Task: estimate the r²SCAN+U result for CuPdO2 (Pmna).
Answer: volumetric mass density 7.19 g/cm3 and energy relative to competing phases 22 meV/atom

Task: estimate the r²SCAN result for Li4Au2InSn (I-42d).
Answer: volumetric mass density 8.00 g/cm3, energy relative to competing phases 0 meV/atom, E_coh 2.89 eV per atom and DOS at the Fermi level 0.27 per eV per atom

Task: estimate the r²SCAN+U result for CaCo5O10 (C2/c).
Answer: formation enthalpy -1.3 eV per atom

Q: What does r²SCAN, harmonic give for Mg4ZnS5 (R3m)?
A: The min. optical phonon freq. at Γ (DFT-r2SCAN, neg. if imag.) is 49 1/cm, the frequency of the top phonon branch at Γ at the r2SCAN level, ignoring LO-TO splitting is 418 1/cm, the lowest cell-doubling phonon frequency (r2SCAN, negative if imaginary) is 25 1/cm, the softest unstable phonon frequency calculated with the r2SCAN functional (negative, or 0 if there is none) is 0 1/cm, the highest r2SCAN phonon frequency is 432 1/cm and the average phonon frequency (r2SCAN) is 241 1/cm.

Q: What does r²SCAN give for the monoclinic ZnWO4 (010) surface?
A: The surface formation energy is 0.5 J/m².

Q: What does PBEsol give for CaLa4Ti4O15 (P-3c1)?
A: The bulk modulus B0 is 170 GPa.

Q: What does r²SCAN+rVV10, with independent particles give for HgNbS2 (Pmc2_1)?
A: The film k at 193 nm is 2.22, the optical constant n of the film at a wavelength of 193 nm is 1.85 and the thickness for OD 3 at 193 nm is 48 nm.

Q: What does HSE06 give for K2Zn(CN)4 (Fd-3m)?
A: The calculated band-gap energy is 7.8 eV.

Q: What does phonons alone in r²SCAN, at 300 K give for La2CuSiAs (P6_3/mmc) (spin-orbit: if heavy)?
A: The phonon-limited electrical resistivity at 300 K (r2SCAN, including any spin-orbit correction) is 96.12 micro-ohm cm and the electron MFP at 300 K (r²SCAN, incl. SOC correction if any) is 5.6 nm.

Task: estimate the r²SCAN+rVV10 result for MgRuB4 (Pbam).
Answer: formation enthalpy -0.2 eV per atom

Task: estimate the r²SCAN, from the Fermi surface result for TaMo (Imma).
Answer: average unscreened plasma frequency 6.54 eV

Task: estimate the r²SCAN+rVV10 result for the AlGe8Sb (10-14) surface (R3m).
Answer: surface formation energy 1.1 J/m²

Task: estimate the a learned potential, on a structure that the potential relaxed and DFT didn't result for HgIn2S2 (P-3m1).
Answer: V_MLIP (MLIP-relaxed geometry, not DFT-relaxed) 27.12 Å³ per atom, MLFF formation energy E_form of the MLFF-optimised structure without DFT re-optimisation -0.456 eV per atom and MLP-predicted formation energy with respect to competing phases for a structure relaxed by the MLP only, without DFT 96 meV/atom

Q: What does r²SCAN give for Ba4Zr3O10 (I4/mmm)?
A: The volumetric mass density is 6.10 g/cm3, the energy relative to competing phases is 0 meV/atom and the E_coh is 6.66 eV per atom.

Q: What does r²SCAN+rVV10 give for Cu2MgTe2 (P-3m1)?
A: The volumetric mass density is 6.28 g/cm3 and the E_coh is 3.37 eV per atom.

Q: What does r²SCAN give for the (201) surface of Sc3ZrN4 (Cmmm)?
A: The vacuum work function is 2.3 eV.

Task: estimate the r²SCAN, for the best-conducting or the mean polarisation result for Li5MgHf18N24 (Cmmm).
Answer: lowest plasmon energy (best-conducting or mean polarization) 2.09 eV

Task: estimate the r²SCAN+rVV10 result for Sr4Ge3N2 (P2_1/m).
Answer: modulus of rigidity (G) 35 GPa and modulus of elasticity in tension 87 GPa

Q: What does strained cells' levels (r²SCAN, without spin-orbit coupling) give for Na2MgSi (P6_3/mmc) (temperature: 600, bands: hse06, carriers: holes, doping: 19)?
A: The hole deformation potential is 1.9 eV.

Q: What does PBEsol, at 300 K with vibrations give for ScHfCo4 (F-43m)?
A: The PBEsol volume at 300 K including vibrational effects is 12.94 Å³ per atom.

Q: What does r²SCAN+U give for BaSr3Mn4O12 (P-3m1) (remark: without LO-TO splitting)?
A: The highest-frequency Γ mode without LO–TO splitting is 800 1/cm.

Task: estimate the G₀W₀@r²SCAN result for Cu5Zn4Al (P4/m).
Answer: G0W0 electron lifetime at 2 eV 27.6 fs, single-shot GW inelastic MFP of excited electrons at 2 eV 26.5 nm, single-shot GW inelastic MFP of excited electrons at 5 eV 4.9 nm, G0W0 hole lifetime at 2 eV 16.7 fs and G0W0 hole inelastic mean free path at 2 eV 11.7 nm

Task: estimate the r²SCAN result for AuGaO2 (R-3m).
Answer: formation enthalpy -1.3 eV per atom

Task: estimate the r²SCAN result for the (01-15) surface of CaScTa2O3N3 (R3).
Answer: surface formation energy 1.5 J/m²

Q: What does r²SCAN+rVV10 give for cinnabar-type HgSe (P3221)?
A: The average volume per atom is 26 Å³ per atom.
In the lab, HgSe (F-43m) shows a volume of 28.15 Å³/atom (diffraction).

Q: What does r²SCAN give for NbWO4 (Cmmm)?
A: The width of the transparency window above the lowest plasmon is 0.78 eV, the hyperbolic window width ΔE is 0.86 eV, the chroma C* is 11, the L* is 70, the CIE a* is 6 and the colour coordinate b* is 10.

Q: What does r²SCAN+rVV10 give for HfNbRe2 (Fm-3m)?
A: The bulk modulus B0 is 254 GPa.

Q: What does r²SCAN give for CuAlGeSe4 (I-4)?
A: The calculated band-gap energy is 1.3 eV.
In the lab, CuAlGeSe4 (tetragonal) shows a band gap of 2.34 eV.

Q: What does AMSET without the carriers' screening of phonons (r²SCAN's bands fitted to HSE06's, with spin-orbit coupling) give for CaAl2Si2-type BaCd2As2 (P-3m1)?
A: The AMSET-calculated hole mobility μh at 300 K is 112 cm²/(V s), the p-type PF_max (AMSET, 300 K) is 7.5 μW/(cm K²), the S (AMSET, p = 10¹⁹ cm⁻³, T = 300 K) is 205 μV K⁻¹, the p-type zT_max at 300 K for an assumed κ_lat is 0.17, the hole drift mobility along the second-best axis at T = 300 K from AMSET is 137 cm²/(V s) and the 1/τ_POP (holes, pure crystal, 300 K) is 45.2 per ps.

Q: What does HSE06 give for CsRbSn2O3 (R-3m)?
A: The calculated band-gap energy is 1.7 eV.

Task: estimate the r²SCAN+U result for O3-NaCoO2 (R-3m).
Answer: magnetic moment per atom 0.0 Bohr magnetons per atom

Q: What does r²SCAN+rVV10 give for KPb4LaSe6 (I4_1/amd) (temperature: 300)?
A: The lattice contribution to the c-axis thermal conductivity at 300 K from Boltzmann transport theory at the r2SCAN level is 0.97 W m⁻¹ K⁻¹.